Simulation summary

Within Eliashberg theory (on r²SCAN's linear response, with PBEsol's spin-orbit correction), Sn<sub>5</sub>La<sub>2</sub> in Cmmm, orthorhombic is found to have a product of λ and the phonons' mean square energy of 45.4 meV² and a logarithmic mean energy of the phonons that couple in r2SCAN, with any correction for spin-orbit coupling of 7.7 meV.

Sc<sub>10</sub>Ge<sub>3</sub>Sb<sub>3</sub> in P-62m, hexagonal was studied in DFT (r2SCAN), where its volume equals 21.5 Å³/atom.

Within DFT (r2SCAN), Zn<sub>2</sub>Mn<sub>6</sub>CN in P4/mmm, tetragonal (wavelength: 633, thickness: 10) is found to have a least plasma energy over polarisations of 2.65 eV, a ratio of the second-greatest to the greatest of the three principal plasma energies of 1, a reflectance at 633 nm of 46 %, a plasmonic quality −ε1/ε2 at 633 nm of 0.00, a lightness L* of 75 and a redness a* of -1.

Within DFT (r2SCAN), CuNi<sub>2</sub>Si<sub>4</sub> in R-3m, rhombohedral is found to have a formation energy of -0.05 eV/atom.

Within Boltzmann equation in r²SCAN+U, CoSnB<sub>2</sub>O<sub>6</sub> in R-3, rhombohedral (remark: without scattering by spins) is found to have a ratio of the best direction's lattice thermal conductivity to the worst's at 300 K by the Boltzmann equation in r2SCAN+U of 1.31, a lattice thermal conductivity in its worst direction at 300 K by the Boltzmann equation in r2SCAN+U of 12.53 W/(m K) and a mean lattice thermal conductivity in r2SCAN+U at 300 K of 15.13 W/(m K).

ScAlCO in R-3m (temperature: 300, grain: 1) was studied in Boltzmann equation in the hybrid HSE06, where its mean lattice thermal conductivity at 300 K by the Boltzmann equation in HSE06 equals 19.66 W/(m K), its lattice thermal conductivity in its worst direction at 300 K by the Boltzmann equation in HSE06 equals 17.55 W/(m K), its ratio of the best direction's lattice thermal conductivity to the worst's at 300 K by the Boltzmann equation in HSE06 equals 1.18, its mean width of the phonons, as a share of their frequency, at 300 K by the Boltzmann equation in HSE06 equals 1.23 %, its share of the lattice thermal conductivity that is tunnelling between modes at 300 K by the Boltzmann equation in HSE06 equals 1.43 % and its mean lattice thermal conductivity in grains of 1 nm at 300 K by the Boltzmann equation in HSE06 equals 1.66 W/(m K).

Within G0W0@HSE06 with spin-orbit coupling, Sc<sub>2</sub>CO in R-3m, rhombohedral is found to have an inversion energy by G0W0 (negative if inverted) of 1.14 eV and a margin of the class by G0W0 of 1.14 eV.

Within Boltzmann equation in r²SCAN, with Bi's mass set to 47.9, TiBi<sub>2</sub>O<sub>5</sub> in Cmc2<sub>1</sub>, orthorhombic (temperature: 300, mass of: Bi, mass: 47.9) is found to have a share of the lattice thermal conductivity that is tunnelling between modes at 300 K by the Boltzmann equation in r2SCAN, with one element's mass changed of 39.12 %, a share of the heat-carrying phonons' scattering that is by four-phonon collisions at 300 K by the Boltzmann equation in r2SCAN, with one element's mass changed of 22.7 %, a free path beyond which half of the heat is carried at 300 K by the Boltzmann equation in r2SCAN, with one element's mass changed of 4.5 nm, a lattice thermal conductivity along a at 300 K by the Boltzmann equation in r2SCAN, with one element's mass changed of 1.58 W/(m K), a lattice thermal conductivity along b at 300 K by the Boltzmann equation in r2SCAN, with one element's mass changed of 1.73 W/(m K) and a lattice thermal conductivity along c at 300 K by the Boltzmann equation in r2SCAN, with one element's mass changed of 1.92 W/(m K).

Within r²SCAN+rVV10, Li4Ba3As4 in Immm is found to have a volume of 24.0 Å³/atom.

AlY<sub>5</sub>Te<sub>4</sub> in I4/m, tetragonal was studied in DFT (r2SCAN), where its magnetic moment equals 0.00 μB/atom.

potassium metaborate in R-3c, rhombohedral was studied in DFT (r2SCAN), where its bulk modulus equals 38 GPa.

A (001)-oriented surface of Al<sub>5</sub>Ta in P4/nmm, tetragonal was studied in r²SCAN+rVV10, where its work function equals 4.49 eV.

Within r²SCAN's bands fitted to HSE06's (without spin-orbit coupling), AgLaOTe in P4/nmm, tetragonal (temperature: 900, bands: hse06, carriers: holes, doping: 19) is found to have a band gap of the bands used, in HSE06 of 2.40 eV.

Within hybrid DFT (HSE06), Ga<sub>2</sub>Y<sub>4</sub>O<sub>9</sub> in P2<sub>1</sub>/c, monoclinic is found to have a theoretical band gap of 5.33 eV.

Within first-order quasi-harmonic phonons in HSE06 (with r²SCAN's k-mesh correction), CaCN2 in R-3m is found to have a volume at 300 K with vibrations by HSE06 of 14.81 Å³ per atom and a share of the positive part of the expansion at 300 K that modes with a negative Grüneisen parameter cancel, by HSE06 of 9 %. As measured, it has a volume of 14.54 Å³/atom (diffraction).

Within DFT (r2SCAN), β-PbO2 in P42/mnm is found to have a formation energy of -0.95 eV/atom. In the lab, it shows a formation enthalpy of -66.12 kcal/mol (β, 298 K).